First-principles data

C$_{2}$NbSi (P6$_{3}$mc) by DFT-LDA => electronic density of states near the Fermi level (within about 0.2 eV) 0.418 states/eV per atom
Mg$_{3}$O$_{7}$Zn$_{4}$ (R3m), neutral point defect V$_{Zn}$ (site 1 of 4), 42-atom cell, from the pure elements by r2SCAN+D4 (remark: doubtful: it includes the strain energy of another functional's geometry) => energy of formation 6.3 eV
Al$_{2}$HfO$_{5}$ (Cmcm) by MACE-MPA-0 (machine-learned potential) => mean atomic volume 11 Å³/atom
KRbAu2 (Fm-3m), (110) surface, 14.5 Å film by PET-MAD-S 1.6 (machine-learned potential) => surface energy σ 0.2 J/m²
sphalerite (SZn) by HSE06@PBE => calculated band gap E$_{g}$ 3.1 eV [measured: band gap 3.7 eV (zincblende, 300 K)]
SSe$_{7}$Sn$_{3}$Zr (Cm) by r2SCAN meta-GGA (remark: doubtful: it includes the strain energy of another functional's geometry) => ΔH$_{f}$ -0.7 eV atom⁻¹
molybdomenite (O$_{3}$PbSe), (001) surface, 19.2 Å film by DFT (PBEsol) (remark: doubtful: it includes the strain energy of another functional's geometry) => surface energy σ 0.2 J/m²
OSeTh(100) surface (P4/nmm), 10.0 Å film by HSE06 hybrid DFT => E$_{vac}$ − E$_{CBM}$ 2.4 eV
chalcopyrite MgN$_{2}$Si(110) surface, 6.5 Å film by HSE06@PBE => calculated E$_{g}$^dir 3.890 eV [measured: MgN2Si (Pna21): smallest direct gap 6.35 eV (film, optical transmittance)]
Mo$_{2}$Sn$_{6}$W (C222) by r2SCAN meta-GGA => ΔE$_{mix}$ vs. P6222 MoSn$_{2}$ and P6222 WSn$_{2}$ -2.926 meV per atom
Pt2SSe2Te (Pm) by PBE+D3(BJ) => electronic density of states near the Fermi level (within about 0.4 eV) 0.293 states/eV per atom
CdMgO$_{4}$Zn$_{2}$ (Cm) by MACE-MPA-0 (machine-learned potential) (remark: without LO-TO splitting) => top zone-centre optical mode 523 cm⁻¹